formula & space group & system & lab value & theory & remark & result \\
\hline
BC3N & No. 166 & - & - & DFT (r2SCAN) & - & heat of formation -0.5 eV atom⁻¹ \\
AgUO4 & Cmmm & - & - & hybrid DFT (HSE06) & - & calculated minimum direct band gap 1.79 eV \\
BeAu & No. 63 & - & - & DFT (r2SCAN) & - & net spin moment 0.0 μ_B/atom \\
scandium(III) oxide & No. 167 & - & Sc2O3 (Ia-3): volume 11.96 Å³/atom (diffraction) & DFT (r2SCAN) & - & atomic volume 12 Å3/atom \\
LiCa6Ni3O12 & P1 & - & - & DFT (r2SCAN) & - & theoretical density 4.17 g/cm^3; decomposition energy ΔE_d (compound minus competing phases) 5 meV/atom; energy of cohesion 5.16 eV atom⁻¹ \\
TiMoFeRu3GaGe & P4/nmm & - & - & DFT (r2SCAN) & - & heat of formation -0.3 eV atom⁻¹ \\
germanium carbide & No. 51 & - & - & r2SCAN+rVV10 & - & heat of formation 0.1 eV atom⁻¹ \\
VAl2Cd4Li5S12 & No. 3 & - & - & DFT (r2SCAN) & - & net spin moment 0.0 μ_B/atom \\
Rb3SmSb2 & Cmce & - & - & hybrid DFT (HSE06) & 4f levels left out & calculated minimum direct band gap 1.69 eV \\
Hf2FeCuO6 & No. 14 & - & - & r2SCAN+U & - & highest magnetic moment on any atom 3.69 Bohr magnetons; saturation magnetic polarisation J_s 0.00 T; ferromagnetic stabilization energy relative to the lowest competing magnetic order -134 meV per magnetic atom \\
BiPt2Sc5 & No. 63 & - & - & DFT (r2SCAN) & - & theoretical density 8.05 g/cm^3; decomposition energy ΔE_d (compound minus competing phases) 54 meV/atom; energy of cohesion 5.17 eV atom⁻¹; total DOS at the Fermi energy 0.86 per eV per atom \\
In2NiTe4 & No. 164 & - & - & DFT (r2SCAN) & - & highest magnetic moment on any atom 1.20 Bohr magnetons; saturation magnetic polarisation J_s 0.00 T; ferromagnetic stabilization energy relative to the lowest competing magnetic order -95 meV per magnetic atom \\
Zr3N4 & C2/m & - & Zr3N4 (Pnma): Young's modulus 171.5 GPa (film, mean of five paired hardness and modulus readings) & DFT (r2SCAN) & - & modulus of elasticity in shear 115 GPa; modulus of elasticity 287 GPa \\
FeTa2Te6 & C2/m & - & - & r2SCAN+rVV10 & - & heat of formation -0.3 eV atom⁻¹ \\
Ta2SiO7 & No. 5 & - & - & PET-MAD, harmonic, on a structure that the potential relaxed and DFT didn't & - & minimum optical mode frequency at Γ from a machine-learning force field (MLFF, imaginary modes negative) 21 cm-1; MLIP highest zone-center phonon frequency without the non-analytical correction 1194 cm-1; lowest phonon frequency at cell-doubling wavevectors from a machine-learning potential (negative if imaginary) 9 cm-1; frequency of the most unstable phonon mode with a machine-learned interatomic potential (negative, or 0 if all modes are stable) 0 cm-1; upper limit of the phonon spectrum predicted by an ML potential 1194 cm-1; MLIP-predicted mean phonon wavenumber 420 cm-1 \\
Pd5NiB(13-1) surface & No. 8 & - & - & DFT (r2SCAN) & - & specific surface energy 1.6 J/m2 \\
Au2InSn2Si3 & P63/mmc & - & - & DFT (r2SCAN) & - & atomic volume 21 Å3/atom \\
Fe4Zn3S9 & No. 1 & - & - & DFT (r2SCAN) & - & modulus of elasticity in shear 22 GPa; modulus of elasticity 54 GPa \\
Hf2O3Se & No. 11 & - & - & r2SCAN+rVV10 & - & heat of formation -3.0 eV atom⁻¹ \\
Ga2CuSi2N5 & No. 5 & - & - & DFT (r2SCAN) & - & net spin moment 0.0 μ_B/atom \\
CuTi2SbO6 & R3 & - & - & r2SCAN+rVV10 & - & atomic volume 11 Å3/atom \\
Mn4ZrHf & No. 160 & double counting: fixed, bands: r2scan, kelvin: 600 & - & r2SCAN+DMFT at 600 K with a fixed double counting, paramagnetic & - & E_g (DMFT, paramagnetic) 0.0 eV; largest instantaneous local magnetic moment along one axis from DMFT 2.39 Bohr magnetons \\
SbB2O3F3 & No. 2 & - & - & r2SCAN+rVV10 & - & modulus of elasticity in shear 16 GPa; modulus of elasticity 40 GPa \\
Fe2CuCa2BaO7 & No. 123 & - & - & r2SCAN+U & - & theoretical density 5.20 g/cm^3; decomposition energy ΔE_d (compound minus competing phases) 11 meV/atom \\
CuLa4P4O & No. 8 & - & - & r2SCAN+rVV10 & - & heat of formation -1.9 eV atom⁻¹ \\
YCF7 & No. 4 & - & - & r2SCAN+rVV10 & - & theoretical density 3.32 g/cm^3; decomposition energy ΔE_d (compound minus competing phases) 53 meV/atom; energy of cohesion 5.13 eV atom⁻¹ \\
ScTm3S6 & No. 12 & - & - & hybrid DFT (HSE06) & 4f levels left out & calculated minimum direct band gap 2.69 eV \\
NiNb & No. 62 & spin-restricted & NiNb (phase not stated): formation enthalpy -45.2 kJ/mol & DFT (r2SCAN) & - & heat of formation -0.1 eV atom⁻¹ \\
PdMg2O4 & No. 74 & - & - & DFT (r2SCAN) & - & modulus of elasticity in shear 64 GPa; modulus of elasticity 168 GPa \\
ScCaTe2 & No. 194 & - & - & r2SCAN+rVV10 & the magnetic order is undecided & net spin moment 0.2 μ_B/atom \\
In5CuSr & No. 65 & - & - & DFT (r2SCAN) & - & heat of formation -0.3 eV atom⁻¹ \\
Bi3SbTe6 & No. 12 & - & - & HSE06+D3 & - & atomic volume 32 Å3/atom \\